r²SCAN+rVV10 run on hexagonal trisodium phosphide (space group P63/mmc) finished: volume = 23 Å³ per atom [measured: volume 23.32 Å³/atom (165 K, diffraction)]
rev-vdW-DF2 run on magnesium metastannate (space group R3m) finished: volume = 14 Å³ per atom
r²SCAN run on BeZnSeTe (space group P3m1) finished: volume = 23 Å³ per atom
MACE-MPA-0 (machine-learned potential) run on A15 Mo3Ir, +2.4% isotropic strain within the (001) plane finished: volume = 16 Å³ per atom
PET-OMat-S (machine-learned potential) run on Pb3SSeTe (space group I4mm) finished: volume = 31 Å³ per atom
GGA-PBEsol run on Zr2InC MAX phase (space group P63/mmc) finished: volume = 18 Å³ per atom
PET-OMat-S (machine-learned potential) run on pyrite-type palladium diselenide finished: volume = 21 Å³ per atom [measured: PdSe2 (Pbca): volume 21.20 Å³/atom (diffraction)]
LDA run on CsRbZrCl6 (space group F-43m) finished: volume = 27 Å³ per atom
RPBE run on cobalt(II,III) sulfide (space group Fd-3m), -0.8% uniaxial strain parallel to [001] finished: volume = 15 Å³ per atom [measured: unstrained Co3S4 (Fd-3m): volume 14.84 Å³/atom (diffraction)]
GGA-PBEsol run on PtIrSi (space group F-43m) finished: volume = 17 Å³ per atom
GGA-PBEsol run on cadmium(II) telluride (space group P63/mmc), pressure: 1 GPa finished: volume = 27 Å³ per atom [measured: CdTe (F-43m) at ambient pressure: volume 34.01 Å³/atom (diffraction)]
GGA-PBEsol run on TaSi5C6 (space group P3m1) finished: volume = 11 Å³ per atom